{"formula": "fluorite-type BaCl2", "case": "at 2 GPa", "xc": "PET-MAD-S 1.6 (machine-learned potential)", "average lattice thermal conductivity at 300 K [W/(m K)]": 5.182, "lattice thermal conductivity (κxx + κyy + κzz)/3 at 300 K with one isotope per element [W/(m K)]": 5.255}
{"formula": "AuCu3-type Bi3La", "xc": "PBEsol", "average DOS within approximately ±0.2 eV of the Fermi level [states/eV per atom]": 0.561}
{"formula": "CsCl-type ZnY", "xc": "PBEsol", "bulk modulus K [GPa]": 67, "experiment": "bulk modulus = 64.2 GPa (single crystal, from single-crystal elastic constants)"}
{"formula": "YAlN2", "sg": "P3m1", "case": "-1% biaxial strain in the (0001) plane", "xc": "PBEsol", "bulk modulus K [GPa]": 143}
{"formula": "B3N2Sb", "sg": "I-4m2", "xc": "PET-OMAD-S (machine-learned potential)", "average volume per atom [A^3/atom]": 9.6}
{"formula": "InBN2", "sg": "P-4m2", "xc": "PET-OMAD-S (machine-learned potential)", "remark": "doubtful: the cell and its end members may not have kept one structure", "ΔE_mix vs. F-43m BN and F-43m InN [meV per atom]": 598.2}
{"formula": "3C-SiC", "sg": "F-43m", "case": "at 8 GPa", "xc": "GW (G₀W₀@PBE)", "computed energy band gap [eV]": 2.21, "experiment": "SiC (3C, F-43m) at ambient pressure: band gap = 2.36 eV (298 K)"}
{"formula": "ullmannite-type PdSbS", "xc": "r2SCAN+SOC", "computed energy band gap [eV]": 0.00}
{"formula": "hexagonal LaCl3", "sg": "P63/m", "case": "-1.5% biaxial strain in the (0001) plane", "xc": "PBEsol", "wavenumber of the lowest-lying optical phonon at the Brillouin zone centre (negative if imaginary) [1/cm]": 83.36, "average lattice thermal conductivity at 300 K [W/(m K)]": 2.605, "basal-plane (⊥ c) lattice thermal conductivity at T = 300 K [W/(m K)]": 2.119, "κph ∥ c at 300 K [W/(m K)]": 3.576, "lattice thermal conductivity (κxx + κyy + κzz)/3 at 300 K with one isotope per element [W/(m K)]": 2.627}
{"formula": "ScInN2", "sg": "R3m", "xc": "optB86b-vdW", "hole effective mass (harmonic mean over directions) [m0]": 0.940}
{"formula": "wurtzite BP", "xc": "GFN1-xTB (tight binding)", "E − EZB [meV per atom]": 18.71}
{"formula": "TiMoN2", "sg": "P-6m2", "xc": "PBEsol", "wavenumber of the lowest-lying optical phonon at the Brillouin zone centre (negative if imaginary) [1/cm]": 180.6, "ab-plane electron-phonon resistivity at 300 K [uOhm cm]": 50.45, "phonon contribution to the c-axis resistivity at 300 K [uOhm cm]": 77.84, "λe-ph": 0.831, "mean free path le of conduction electrons at 300 K [nm]": 2.171}
{"formula": "rock-salt NaBr", "xc": "PBEsol", "average volume per atom [A^3/atom]": 26.0, "experiment": "volume = 26.65 Å³/atom (305 K, diffraction)"}
{"formula": "ZB GaAs", "case": "+2.4% uniaxial strain along [110], other dimensions held", "xc": "LDA", "computed energy band gap [eV]": 0.26, "experiment": "unstrained GaAs (zincblende, F-43m): band gap = 1.43 eV"}
{"formula": "B2 PdCu", "sg": "Pm-3m", "xc": "PBEsol", "direction-averaged Drude plasma frequency [eV]": 5.977, "ρ0λ averaged over transport directions [10⁻¹⁶ Ω m²]": 8.620, "Voigt-Reuss-Hill Poisson ratio ν_VRH": 0.368}
{"formula": "wurtzite BeTe", "xc": "PBEsol", "G_Hill [GPa]": 40.47, "E_Hill [GPa]": 99.16, "elastic constant C11 [GPa]": 119.0, "elastic constant C12 [GPa]": 35.62, "elastic constant C13 [GPa]": 23.35}